DFT results

La$_{2}$Co$_{2}$Te(10$\bar{1}$2) surface (space group P6$_{3}$/mmc, no. 194) / r2SCAN / electron work function 3.09 eV
nitratine (NaNO$_{3}$) (space group R$\bar{3}$c, no. 167) / r2SCAN / theoretical density 2.32 g/cm3 / E$_{hull}$ (compound itself excluded from the hull) -249 meV/atom / cohesion energy 3.88 eV atom⁻¹ [experiment: density 2.257 g/cm³ (given as specific gravity), cohesive energy 1795.4 kJ/mol, or 3.7216 eV per atom (298 K)]
AlTlTi₄C₂ (space group P6̄m2) / r2SCAN / cell volume per atom 14.6 A^3/atom
Zn$_{2}$WO$_{4}$ (space group C2/c, no. 15) / r2SCAN+U / E$_{f}$ -1.71 eV atom⁻¹
Na$_{2}$CdSiO$_{4}$ (space group I$\bar{4}$2m, no. 121) / HSE06 / computed minimum direct band gap 4.50 eV / computed E$_{g}$^SOC 3.72 eV
TiTa$_{3}$N$_{6}$ (space group P2$_{1}$/m, no. 11) / r2SCAN / total magnetic moment per atom 0.00 μB/atom
PtAg$_{3}$ (space group Pm$\bar{3}$m, no. 221) / r2SCAN / E$_{f}$ -0.02 eV atom⁻¹
mullite-type Bi$_{2}$Al$_{4}$O$_{9}$ / r2SCAN (remark: without LO-TO splitting) / top zone-centre optical mode 927 1/cm [experiment: highest zone-centre phonon 922 cm⁻¹ (powder, FTIR absorption peak)]
V$_{3}$Sb$_{4}$ (space group C2/m, no. 12) / PBEsol / compression modulus 101 GPa
Nb2W3Mo4 (space group I4/mmm), (118) surface / r2SCAN / electron work function 3.91 eV
Ta$_{5}$Ga$_{2}$C$_{3}$ (space group R$\bar{3}$m, no. 166) / r2SCAN / cell volume per atom 13.5 A^3/atom
Y$_{2}$Rh$_{3}$Al(01$\bar{1}$5) surface (space group R$\bar{3}$m, no. 166) / r2SCAN+rVV10 / surface energy per unit area 2.02 J/m^2
CrGe$_{3}$S$_{8}$F$_{48}$ (space group C2/m, no. 12) / r2SCAN+rVV10 (remark: the magnetic order is undecided) / total magnetic moment per atom 0.03 μB/atom
Sc5Mo2 (space group C2/m) / r2SCAN / total magnetic moment per atom 0.00 μB/atom
YInO$_{3}$ (space group P6$_{3}$cm, no. 185) / HSE06 / computed minimum direct band gap 3.91 eV / computed E$_{g}$^SOC 3.60 eV / theoretical density 6.00 g/cm3 / E$_{hull}$ (compound itself excluded from the hull) 1 meV/atom [experiment: band gap 3.8 eV (powder, diffuse reflectance edge)]
HfTiAs(001) surface (space group I4/mmm, no. 139) / the study of adsorption in HSE06+D4 (starting from r2SCAN's structures) / HSE06+D4 adsorption energy of hydrogen -0.74 eV / HSE06+D4 adsorption energy of nitrogen -0.82 eV / HSE06+D4 adsorption energy difference (H minus N) 0.09 eV
BiGaSe$_{3}$(010) surface (space group Ama2, no. 40) / r2SCAN+D4 / E$_{vac}$ − E$_{VBM}$ 6.02 eV
Al$_{35}$As$_{36}$P (space group P$\bar{3}$m1, no. 164) / r2SCAN / cell volume per atom 18.1 A^3/atom
Sc$_{2}$InN (space group Cmcm, no. 63) / r2SCAN / theoretical density 5.39 g/cm3 / E$_{hull}$ (compound itself excluded from the hull) 80 meV/atom / cohesion energy 5.10 eV atom⁻¹ / density of states at the Fermi level 0.34 per eV per atom
V12MnGe3 (space group Pmmm) / r2SCAN (remark: 47% if the elements aren't told apart) / area fraction of the dominant facet family in the Wulff shape 19 %
B2C18O4F12 (space group P21/c) / r2SCAN+rVV10 / theoretical density 2.25 g/cm3 / E$_{hull}$ (compound itself excluded from the hull) 224 meV/atom / cohesion energy 5.92 eV atom⁻¹
chalcopyrite LiInSe$_{2}$ (space group I$\bar{4}$2d, no. 122) / evGW0 from r2SCAN / E$_{g}$^dir (evGW₀) 3.26 eV [experiment: LiInSe2 (Pna21): band gap 2.86 eV]
RbLiHPO3 (space group C2) / r2SCAN+rVV10 / total magnetic moment per atom 0.00 μB/atom
Gd$_{2}$C (space group R$\bar{3}$m, no. 166) / vdW-DF-cx / site magnetic moment (max.) 6.99 μB / saturation magnetic polarisation J$_{s}$ 2.60 T / Fermi-level spin polarization magnitude 3 % / energetic preference for ferromagnetism over the lowest-lying alternative ordering 30 meV per magnetic atom [experiment: saturation moment per atom 5.2 μB (anti-CdCl2-type layered rhombohedral, single crystal, 2 K, vibrating sample magnetometry)]
Dy$_{5}$Zn$_{3}$(001) surface (space group P4/mmm, no. 123) / r2SCAN / surface energy per unit area 1.01 J/m^2
NiTiTe$_{2}$ (space group Pmna, no. 53) / r2SCAN+rVV10 / total magnetic moment per atom 0.00 μB/atom
CrAs(20$\bar{2}$3) surface (space group P6$_{3}$/mmc, no. 194) / r2SCAN / surface energy per unit area 1.32 J/m^2
Sr3MnTiO7 (space group Cmcm) / r2SCAN+U / cell volume per atom 12.5 A^3/atom
Bi$_{4}$Ta$_{2}$O$_{11}$(101) surface (space group P$\bar{1}$, no. 2) / r2SCAN / adsorption energy E$_{ads}$ of NH$_{3}$ on a surface metal or metalloid cation -0.76 eV
Ac$_{4}$Pt$_{3}$Te (space group Amm2, no. 38) / r2SCAN / theoretical density 11.08 g/cm3 / E$_{hull}$ (compound itself excluded from the hull) 124 meV/atom / cohesion energy 5.47 eV atom⁻¹ / density of states at the Fermi level 0.53 per eV per atom
FePd$_{2}$(0001) surface (space group P$\bar{3}$m1, no. 164) / r2SCAN / surface energy per unit area 1.17 J/m^2
Gd2HfO5 (space group Cmcm), element: Cu / HSE06 / avg. E$_{bind}$ per interstitial Cu atom -1.76 eV / volumetric swelling on copper uptake 1.8 % / computed bandgap of the Cu-filled structure 3.00 eV